- Ga₂PAs (#8): DFT-r2SCAN reciprocal of the direction-averaged inverse hole effective mass 0.205 m₀
- rock-salt BaTe (#225): DFT-PBEsol calculated minimum vertical band gap 1.949 eV
- BaPd2As2 (P4/mmm): DFT-r2SCAN atomic volume 22.3 A^3/atom
- Al₅BN₆ (#156), external pressure of 5 GPa: DFT-r2SCAN me* 0.38 m₀
- AlInSb₂ (#156), under uniaxial strain of -0.75% in the [11-20] direction: PET-MAD-S 1.6 (machine-learned potential) (remark: without LO-TO splitting) highest optical phonon frequency at Γ 311 1/cm
- VNiSi (F-43m), +3% biaxial strain in the (111) plane: DFT-PBEsol net spin moment 0.31 μB/atom
- GaAlO3 (R3c), -0.5% uniaxial strain along [1-100]: DFT-PBEsol atomic volume 9.1 A^3/atom
- ZrS2, sheet: DFT-r2SCAN (remark: without LO-TO splitting) highest optical phonon frequency at Γ 347 1/cm
- rock-salt SnTe: DFT-PBE atomic volume 32.8 A^3/atom; vs experiment: volume = 31.45 Å³/atom (diffraction)
- cubic TiPbO₃: DFT-HSE06 calculated minimum vertical band gap 2.765 eV
- NiK₂As₂ (#63), (100) biaxial strain, ε = -1.2%: DFT (LDA) maximum distance from K to its first-shell neighbors 3.845 Å, (100) out-of-plane strain 1.187 %
- Mo₃TiS₈ (#187), (0001) biaxial strain, ε = -3%: PBE+D3(BJ) (remark: doubtful: the average over energy may be far from the value at the Fermi level itself, and can even change the other way) DOS near EF (about ±0.4 eV) 0.148 states/eV per atom
- Pt₃ZrSi₃Ge (#6): DFT (LDA) DOS near EF (about ±0.2 eV) 0.444 states/eV per atom
- wurtzite InP, under uniaxial strain of -1.6% in the [1-100] direction: SevenNet-l3i5 (machine-learned potential) atomic volume 26.2 A^3/atom; vs experiment: unstrained InP (F-43m): volume = 25.27 Å³/atom (diffraction)
- TiHf₂C₃ (#139): DFT-r2SCAN minimum optical phonon frequency ω_min at the Γ point (imaginary modes negative) 136.4 1/cm
- t-Te: GW (G₀W₀@PBE) calculated minimum vertical band gap 0.474 eV; vs experiment: band gap = 0.33 eV (0 K)
- MgH4O2Cl2 (C2/m), +2.25% shear strain between [001] and [010]: DFT-PBE static k value 5.4
- Bi-II: DFT (LDA) DOS near EF (about ±0.4 eV) 0.579 states/eV per atom
- Li4VO4F (Cc): PBE+U net spin moment 0.00 μB/atom
- ZrCuKS₃ (#63): DFT (LDA) reciprocal of the direction-averaged inverse hole effective mass 0.439 m₀
- CSi7 (Amm2), +1.2% biaxial strain in the (100) plane: GFN1-xTB (tight binding) calculated energy gap 0.00 eV
- Zr₂S₃Se, ultrathin sheet: r2SCAN+rVV10 reciprocal of the direction-averaged inverse hole effective mass 0.251 m₀
- WNbRh3Al7 (P312): PET-OMAD-S (machine-learned potential) E_f -0.40 eV atom⁻¹
- ZnMgO₂ (#156), (0001) biaxial strain, ε = +0.5%: DFT-PBEsol strain energy 0.299 meV/atom, ⟨σ∥⟩ (tension positive) 0.989 GPa
- Zr₂AsO (#166), external pressure of 7.5 GPa: DFT (LDA) (remark: doubtful: the average over energy may be far from the value at the Fermi level itself, and can even change the other way) DOS near EF (about ±0.2 eV) 0.502 states/eV per atom
- Co3IrSi8 (Cmmm): GFN1-xTB (tight binding) atomic volume 14.4 A^3/atom
- VNbTi₂N₄ (#160), (10-10) biaxial strain, ε = +3%: RPBE DOS near EF (about ±0.2 eV) 0.562 states/eV per atom
- Bi2Sb2Se3Te3 (Pm): PBE+D3(BJ) atomic volume 29.8 A^3/atom
- NiRuGe₂ (#4), +1.5% biaxial strain in (010), no Poisson relaxation: DFT-r2SCAN (remark: doubtful: it includes the strain energy of another functional's geometry) strain energy 17.91 meV/atom
- InNa₅Se₂S₂ (#4), under uniaxial strain of +0.5% in the [001] direction: PET-MAD-S 1.6 (machine-learned potential) atomic volume 24.8 A^3/atom
- Co₄V₄N (#44), under uniaxial strain of -3% in the [010] direction: DFT-PBEsol atomic volume 10.7 A^3/atom
- FeVC (#156), under uniaxial strain of +1.6% in the [0001] direction: DFT-PBEsol (remark: doubtful) net spin moment 0.38 μB/atom